Calculated properties

PBEsol barriers and modes in the five-frequency model gives In in Ag at 425 °C and +0.7 GPa (remark: positive pressure is hydrostatic tension) a log10 of the solute's D in cm²/s of -13.34. HSE06 predicts that rock-salt PbTe has a calculated band gap of 1.15 eV. Measurements on PbTe (Fm-3m) find a band gap of 0.29 eV (NaCl type, at L). r2SCAN gives NbPbS<sub>2</sub> (0001) [P3m1, #156] a surface energy of 0.06 J/m2. r2SCAN predicts that Ga<sub>4</sub>Cu<sub>6</sub>S<sub>9</sub> [Cm, #8] has a density of 4.61 g/cm³, an energy above competing phases of 44 meV/atom, a cohesive energy of 3.82 eV/atom and a states at Fermi level of 0.01 per eV per atom. r2SCAN gives Os<sub>2</sub>YB<sub>2</sub> (111) [Fddd, #70] an adsorption energy of N by the try's functional of -1.33 eV. PBE predicts that F–Si–O–Si(CH2)(O)–NH2 dimers at +0.5% strain has a strain and crowding energy of 1.14 eV per dimer and an ionisation energy of 4.22 eV. r2SCAN gives HfCo<sub>2</sub>Ge [Fm-3m, #225] a magnetic moment of 0.50 μB/atom. r2SCAN gives Ba<sub>2</sub>Ca<sub>2</sub>Ti<sub>2</sub>O<sub>9</sub> [Pc, #7] a share of the equilibrium shape on its main form of face of 52 %. r2SCAN gives AuHf<sub>2</sub> (103) [I4/mmm, #139] a work function of 4.12 eV. r2SCAN predicts that VZrP (103) [Pnma, #62] has a surface energy of 2.35 J/m2. DD-r²SCANH with spin-orbit coupling predicts that CsMoO<sub>4</sub>H [P2<sub>1</sub>/c, #14] has a calculated band gap of 7.96 eV. r²SCAN+rVV10 gives AlTlSi<sub>3</sub>P<sub>4</sub> (010) [Cm, #8] a semilocal ionisation energy of 4.48 eV and a semilocal electron affinity of 3.74 eV. G₀W₀@r²SCAN gives tetragonal InLiO<sub>2</sub> (start: r²SCAN) a least direct gap by G0W0 from r2SCAN of 4.57 eV and an excess of the least direct gap over the band gap by G0W0 from r2SCAN of 0.65 eV. r2SCAN gives ZrAsP [P4/nmm, #129] a formation energy of -1.00 eV/atom. r2SCAN gives Ir2ZnB2 [I4/mmm] a density of 14.13 g/cm³, an energy above competing phases of 134 meV/atom, a cohesive energy of 5.84 eV/atom and a states at Fermi level of 0.23 per eV per atom. r²SCAN+rVV10, against HSE06's band edges gives interstitial H in AgYTe<sub>2</sub> [P-42<sub>1</sub>m, #113] a defect's donor level, below the conduction-band bottom of 0.78 eV, an interstitial hydrogen's acceptor level above the valence-band top of 0.66 eV and a defect's deepest level, from the nearer band edge of 0.66 eV. PBEsol predicts that SnZnNi<sub>3</sub>Tb [R3m, #160] has a density of 9.78 g/cm³ and a states at Fermi level of 0.80 per eV per atom. Our DFT code (r²SCAN) gives GaSb:Zn (12% AlSb, [Zn] = 10^18.85 cm⁻³, growth temperature 550 °C, anion share 0) (remark: an upper limit) a log10 of the compensating charge per cm³ of 12. r²SCAN+rVV10 predicts that PdRe [P-6m2, #187] has a volume of 14.4 Å³/atom. r²SCAN+D4 predicts that ZrNF [Pmmn, #59] has a density of 5.41 g/cm³. VASP (PBEsol with hybrid band edges) predicts that calcium-doped CuScO<sub>2</sub> with a dopant concentration of 10^18 cm⁻³, annealed at 400 °C after growth at 1100 °C, an anion share of 1, a copper share of 0.5 and a hydrogen partial pressure of 10^0 bar (remark: hydrogen from H2 or its compound with the anion, whichever gives it the lower chemical potential) has an acceptor level of 0.256 eV. VASP (PBEsol with hybrid band edges) gives CuGaS<sub>2</sub> with 10^20.7 zinc dopant atoms per cubic centimetre, synthesized at 650 °C with the anion share set to 1 and the copper share to 0.75 a log10 of the holes per cm³ of 15.50, an acceptor level of 0.166 eV, a log10 of the compensating charge per cm³ of 20.07, a log10 of the solubility per cm³ of 21.22 and a supersaturation of -0.100 eV. r2SCAN gives ZnLi<sub>2</sub>SiO<sub>4</sub> [Pc, #7] an electronic permittivity by r2SCAN of 2.84. Our DFT code (PBEsol) predicts that HfO2: monoclinic HfO2 with 1 N, 1 Si and 1 H added, and 1 O removed, in charge state +2, structure b4ceb3 has an energy from the start of -0.01 eV. r²SCAN+rVV10 gives Rh<sub>3</sub>LaB<sub>2</sub> [P6/mmm, #191] a volume of 13.5 Å³/atom. In experiments on it, the volume is 13.63 Å³/atom (diffraction). r2SCAN predicts that GaO<sub>2</sub>H [R3m, #160] has a density of 4.85 g/cm³, an energy above competing phases of 24 meV/atom and a cohesive energy of 4.41 eV/atom. In experiments on GaO2H (phase not stated), the density is 5.23 g/cm³ (orthorhombic). r2SCAN predicts that NbP<sub>2</sub> (20-1) [C2/m, #12] has a surface energy of 1.49 J/m2. PBEsol predicts that Al<sub>4</sub>AsSb<sub>3</sub> on AlGa<sub>3</sub>Sb<sub>4</sub> (ε = +0%) with cation-first stacking has a size of the barrier's strain of 1.43 %. PBE predicts that L12 AuCu<sub>3</sub> has a magnetic moment of 0.00 μB/atom. r²SCAN+rVV10 predicts that SnAl<sub>2</sub>Be<sub>2</sub>O<sub>7</sub> [R32, #155] has a hole mass in the heaviest direction of 9.89 mₑ, a holes' distance to the next band at their edge of 0.16 eV, an electrons' least distance to the next band, among the states near their edge of 3.16 eV and a holes' least distance to the next band, among the states near their edge of 0.00 eV. r²SCAN+rVV10 gives TlPb2F7 [C2/m] a formation energy of -2.36 eV/atom. r²SCAN+rVV10 gives CoBrCl [Pmm2] a formation energy of -0.80 eV/atom.